Compound; Symmetry; Case; Functional; Remark; Result; expt.
MoSeTe; Pmn2₁, #31; sheet, 3-layer slab; DFT (LDA); -; mean density of states in a window of roughly ±0.2 eV centred on EF 0.323 states/eV per atom; -
AgAl; R-3m; -; DFT-PBE; -; "mean density of states in a window of roughly ±0.2 eV centred on EF 0.322 states/eV per atom; mean Fermi velocity ⟨vF⟩ 9.978 10⁵ m/s"; -
RuNi; P4/mmm; (101) surface, 10.6 Å film; DFT-PBEsol; -; mean density of states in a window of roughly ±0.2 eV centred on EF 1.540 states/eV per atom; -
TaS₂; R-3m, #166; sheet, 4-layer slab; DFT (LDA); doubtful: the differences between the cells may be largely numerical noise or rounding; mean density of states in a window of roughly ±0.2 eV centred on EF 0.491 states/eV per atom; -
C38-type MnAlGe(1 0 0) surface; -; thickness t = 7.7 Å; DFT-PBEsol; -; "mean density of states in a window of roughly ±0.2 eV centred on EF 0.645 states/eV per atom; spin polarization near the Fermi level -10.98 %; largest local magnetic moment (spin contribution) 2.591 μ_B"; -
NbWMoS₆; Cm, #8; -; DFT-PBEsol; -; mean density of states in a window of roughly ±0.2 eV centred on EF 0.331 states/eV per atom; -
AuGa₂(1 1 1) surface; Fm-3m, #225; thickness t = 7.0 Å; DFT-PBEsol; -; mean density of states in a window of roughly ±0.2 eV centred on EF 0.406 states/eV per atom; -
TiMoN₂(10-10) surface; P-3m1, #164; thickness t = 5.0 Å; DFT-PBE; -; mean density of states in a window of roughly ±0.2 eV centred on EF 0.532 states/eV per atom; -
ZnCdO2; P4/mmm; (110) surface, 6.9 Å film; PBEsol+D4; -; mean density of states in a window of roughly ±0.2 eV centred on EF 0.050 states/eV per atom; -
CuPt-ordered GaAs₀.₅Sb₀.₅; -; -; revPBE; doubtful; mean density of states in a window of roughly ±0.2 eV centred on EF 0.020 states/eV per atom; -
Ru2Co3Si5; P4/mmm; (110) surface, 8.1 Å film; DFT-PBEsol; -; mean density of states in a window of roughly ±0.2 eV centred on EF 0.510 states/eV per atom; -
BaMnGe; P4/nmm, #129; -; DFT (LDA); doubtful: this method may have relaxed the cell to another structure than the given one; "mean density of states in a window of roughly ±0.2 eV centred on EF 0.881 states/eV per atom; spin polarization near the Fermi level -29.19 %; largest local magnetic moment (spin contribution) 2.103 μ_B"; ordered moment = 3.7 μB (for Mn, by neutron diffraction)
PdNiZn2; Pmmm; -; DFT-r2SCAN; -; "mean density of states in a window of roughly ±0.2 eV centred on EF 0.263 states/eV per atom; mean Fermi velocity ⟨vF⟩ 8.406 10⁵ m/s"; -
CoAg(11-20) surface; P-6m2, #187; thickness t = 8.0 Å; DFT-PBEsol; -; "mean density of states in a window of roughly ±0.2 eV centred on EF 1.063 states/eV per atom; largest local magnetic moment (spin contribution) 1.776 μ_B"; -
TaMoAs₂I₂; Cm, #8; sheet, 2-layer slab; rev-vdW-DF2; -; mean density of states in a window of roughly ±0.2 eV centred on EF 0.407 states/eV per atom; -
fcc Cd; -; -; DFT-PBE; -; mean density of states in a window of roughly ±0.2 eV centred on EF 0.393 states/eV per atom; -
WSiC2; R3m; (11-20) surface, 4.7 Å film; DFT-r2SCAN; -; mean density of states in a window of roughly ±0.2 eV centred on EF 0.426 states/eV per atom; -
TaN; P63/mmc; -; DFT-PBEsol; -; "mean density of states in a window of roughly ±0.2 eV centred on EF 0.233 states/eV per atom; mean Fermi velocity ⟨vF⟩ 5.420 10⁵ m/s"; -
Pd; -; (10-10) film, ≈9 Å thick, Pd → Ru substitution at the outermost Pd sites; DFT-PBEsol; -; mean density of states in a window of roughly ±0.2 eV centred on EF 1.863 states/eV per atom; -
ZrMoN2; P-6m2; (11-20) surface, 4.5 Å film; DFT-PBE; -; mean density of states in a window of roughly ±0.2 eV centred on EF 0.593 states/eV per atom; -
PtNiGeSi; Pmm2; (110) surface, 7.1 Å film; DFT-PBEsol; doubtful; mean density of states in a window of roughly ±0.2 eV centred on EF 0.305 states/eV per atom; -
TaCu; R-3m; (10-10) surface, 5.6 Å film; DFT-PBEsol; -; mean density of states in a window of roughly ±0.2 eV centred on EF 0.879 states/eV per atom; -
LaCu₂In(1 1 0) surface; Fm-3m, #225; thickness t = 7.2 Å; PBE+D4; -; mean density of states in a window of roughly ±0.2 eV centred on EF 0.641 states/eV per atom; -
HfWC; P3m1, #156; -; DFT-PBE; -; "mean density of states in a window of roughly ±0.2 eV centred on EF 0.357 states/eV per atom; mean Fermi velocity ⟨vF⟩ 2.226 10⁵ m/s"; -
Cu(1 1 0) surface; Fm-3m, #225; thickness t = 5.1 Å; DFT-PBEsol; -; mean density of states in a window of roughly ±0.2 eV centred on EF 0.361 states/eV per atom; -
ordered W₀.₅Mo₀.₅Ni₂; C2/m, #12; -; DFT-PBEsol; -; mean density of states in a window of roughly ±0.2 eV centred on EF 0.658 states/eV per atom; -
CaF2-type NiSi₂(1 1 1) surface; -; thickness t = 9.4 Å; DFT (LDA); -; mean density of states in a window of roughly ±0.2 eV centred on EF 0.328 states/eV per atom; -
Ti; -; (10-10) film, ≈10 Å thick, Ti → Al substitution at the outermost Ti sites; DFT-PBEsol; -; mean density of states in a window of roughly ±0.2 eV centred on EF 1.271 states/eV per atom; -
AuSe; C2/m; -; DFT-r2SCAN; -; "mean density of states in a window of roughly ±0.2 eV centred on EF 0.202 states/eV per atom; mean Fermi velocity ⟨vF⟩ 5.631 10⁵ m/s"; -
NbMo2; Fmmm; (100) surface, 8.0 Å film; DFT-r2SCAN; -; mean density of states in a window of roughly ±0.2 eV centred on EF 0.966 states/eV per atom; -
HfTiSbP(11-20) surface; P6₃mc, #186; thickness t = 3.7 Å; DFT-PBE; -; mean density of states in a window of roughly ±0.2 eV centred on EF 0.683 states/eV per atom; -
MnP-type CrP; -; -; DFT-r2SCAN; -; mean density of states in a window of roughly ±0.2 eV centred on EF 0.776 states/eV per atom; -